* InBPAs in Pmm2: rVV10 volume per atom 19.8 Å³ per atom
* T′-La2CuO4, (001) plane strained biaxially by +1%: r2SCAN volume per atom 14.6 Å³ per atom [experiment: unstrained La2CuO4 (Cmce): volume 13.63 Å³/atom (diffraction)]
* Y2Ir2Li in #71: PBEsol volume per atom 19.3 Å³ per atom
* InAl2NP2 in #156, 4 GPa: rSCAN volume per atom 17.9 Å³ per atom
* Hf2ZrPt in #123: rSCAN volume per atom 20.0 Å³ per atom
* BaAg4La in #216: HSE12 volume per atom 25.4 Å³ per atom
* Nb3W5 in #123: r²SCAN+SOC volume per atom 16.6 Å³ per atom
* ordered Rb0.25K0.5Na0.25Br in #10, (001) plane strained biaxially by +1.5%: optPBE-vdW volume per atom 36.2 Å³ per atom
* HfSi6C2Ge5 in R3m: HSE06 volume per atom 18.8 Å³ per atom
* Ca2Rh3Mg in R-3m: r2SCAN volume per atom 18.5 Å³ per atom
* NaH in #194: r2SCAN volume per atom 14.0 Å³ per atom [experiment: NaH (Fm-3m): volume 14.53 Å³/atom (diffraction)]
* BaRaCaSeO6 in #216: PET-MAD-S 1.6 (machine-learned potential) volume per atom 14.0 Å³ per atom
* CuVO3 in #8: PBEsol volume per atom 14.9 Å³ per atom
* ordered ZnSe0.8Te0.2 in #119, (100) plane strained biaxially by +2%: Stillinger-Weber (force field) volume per atom 24.6 Å³ per atom
* alpha-CF4 in C2/c, at 2 GPa: r²SCAN+D3(BJ) volume per atom 10.9 Å³ per atom [experiment: CF4 (C2/c) at ambient pressure: volume 13.32 Å³/atom (diffraction)]
* ordered Sn0.75Ge0.25Te in #221: SCAN+rVV10 volume per atom 30.0 Å³ per atom
* HgZn3SeTe3 in R3m: r²SCAN+D3(BJ)-ATM volume per atom 28.3 Å³ per atom
* ordered In0.25Ga0.75Te0.5Se0.5 in #160, (0001) plane strained biaxially by -1%: PET-OMat-S+D3(BJ) (machine-learned potential) volume per atom 27.9 Å³ per atom
* V2In in #139, (001) plane strained biaxially by -3%: PET-MAD-S 1.6 (machine-learned potential) volume per atom 15.4 Å³ per atom
* TiNb5 in #12: r2SCAN volume per atom 17.9 Å³ per atom
* Ag2AlGaO4 in P-3m1, 1 + 1 superlattice: r2SCAN volume per atom 11.5 Å³ per atom
* Li2TeI3Br3 in #8: rVV10 volume per atom 31.7 Å³ per atom
* KTlGe2Br6 in #146: HSE06 volume per atom 39.4 Å³ per atom
* YCoAl2 in #63: r2SCAN volume per atom 17.6 Å³ per atom